Simulation summary

formula & space group & case & theory & remark & result & observed \\
\hline
tetragonal LaSn₂NbO₆ & P4/mmm & - & r²SCAN & - & crystallographic density Dx 5.816 g/cm^3; mean nearest-neighbour distance 2.243 angstrom; cell length a 4.343 angstrom; unit cell dimension c 8.556 angstrom; ⟨dNN⟩ (Sn site, 12-fold coordination) 3.065 angstrom & - \\
tetragonal GeBiInSe₄ & I4̄m2 & - & optB88-vdW & doubtful: it includes the strain energy of another functional's geometry & ΔEf -0.25 eV per atom & - \\
monoclinic Al₄SbN₃ & Cm & lattice fixed to that of Al₄AsN₃ & optB88-vdW & - & mean density of states in a window of roughly ±0.2 eV centred on EF 0.149 states/eV per atom & - \\
trigonal SnPBr & P3m1 & P = 0.5 GPa & r2SCAN+rVV10 & - & ΔV/V0 -1.901 % & - \\
HfZrO4 & Cmmm & +1.6% uniaxial strain along [001], other dimensions held & HSE06@PBE & - & computed energy gap 5.62 eV & - \\
chalcopyrite copper gallium diselenide & - & - & GGA-PBEsol & - & cell length a 5.569 angstrom; unit cell dimension c 11.07 angstrom; crystallographic density Dx 5.631 g/cm^3; mean nearest-neighbour distance 2.394 angstrom; shortest Ga–neighbor distance in the first coordination shell 2.434 angstrom; maximum distance from Ga to its first-shell neighbors 2.434 angstrom & a = 5.607, c = 10.99 Å, density 5.56 g/cm³ (chalcopyrite) \\
MgSc2O4 & I4/mmm & - & MACE-MPA-0 (machine-learned potential) & - & ΔEf -2.99 eV per atom & - \\
ZrNb2Mo3N6 & P3m1 & - & PET-OMAD-S (machine-learned potential) & - & isotropic shear modulus μ (Hill approximation) 175.9 GPa; VRH Young's modulus 442.4 GPa; C11 478.0 GPa; C12 198.3 GPa; C13 191.6 GPa; C33 637.6 GPa & - \\
V4Al6O15 & P1 & - & PBE+U & - & atomic volume 13.6 Å3/atom & - \\
trigonal AlSc₂N₃ & P3̄m1 & - & LDA & - & atomic volume 10.0 Å3/atom & - \\
ζ-niobium pentoxide & - & [010] axis strained uniaxially by +2% & GGA-PBEsol & - & electron effective mass 1.17 m₀ & unstrained Nb2O5 (phase not stated): electron mass 3 m_e (density-of-states) \\
monoclinic AlPS₂Te₂ & C2 & - & PBE+D3(BJ) & - & cell length a 8.372 angstrom; lattice constant b 9.481 angstrom; unit cell dimension c 5.994 angstrom; crystallographic density Dx 3.670 g/cm^3; mean nearest-neighbour distance 2.249 angstrom; conventional unit cell angle β 134.1 ° & - \\
triclinic ordered Ta₀.₂₅Nb₀.₇₅P & P1 & Cm ordering & PET-OMAD-S+D3(BJ) (machine-learned potential) & - & relative energy vs. C2 ordering -0.118 meV per atom & - \\
rhombohedral ordered Sc₀.₇₅In₀.₂₅N & R3̄m & - & GGA-PBEsol & - & computed energy gap 0.58 eV & - \\
monoclinic NaCoZr₂F₁₁ & C2/m & [010] axis strained uniaxially by -2% & GGA-PBEsol & - & maximum site-projected spin moment 2.567 μ_B; σ (uniaxial, tension positive) -2.788 GPa & - \\
trigonal GeSn₅ & P3m1 & - & GGA-PBEsol & - & crystallographic density Dx 5.652 g/cm^3; mean nearest-neighbour distance 2.733 angstrom; cell length a 4.517 angstrom; unit cell dimension c 11.08 angstrom; ⟨dNN⟩ (Sn site, 4-fold coordination) 2.781 angstrom & - \\
laurite (ruthenium disulfide) & - & (001) biaxial strain, ε = +1.5% & r²SCAN & - & strain energy 9.004 meV per atom; half-trace of the in-plane stress tensor (compression negative) 6.511 GPa & - \\
rhombohedral ordered AlP₀.₃₇₅As₀.₆₂₅ & R3m & - & GFN1-xTB (tight binding) & - & atomic volume 21.5 Å3/atom & - \\
cubic barium titanate & - & [110] axis strained uniaxially by +0.5% & PBE0 & - & computed energy gap 3.86 eV & unstrained BaTiO3 (Pm-3m): band gap 3.41 eV (thermal gap from high-temperature equilibrium conductivity (above 600 C), conductivity minimum vs PO2) \\
niobium (Nb) & - & P = 16 GPa & PW91 & - & mean density of states in a window of roughly ±0.2 eV centred on EF 1.426 states/eV per atom; avg. Fermi velocity vF 5.905 10⁵ m/s & - \\
orthorhombic ordered Sr₀.₅Ba₀.₅ZrO₃ & Pmm2 & - & rigid-ion Morse (force field) & doubtful & atomic volume 14.6 Å3/atom & - \\
orthorhombic Mn₂RuO₄ & Cmce & - & PBE+U & - & ΔEf -1.57 eV per atom & - \\
In3Al2GaSe6 & - & sheet, on the lattice of In3Al2GaS6 & LDA & doubtful & E_vac − E_VBM 5.72 eV & - \\
monoclinic Bi₄PO₄I & C2/m & - & LDA & - & atomic volume 19.2 Å3/atom & - \\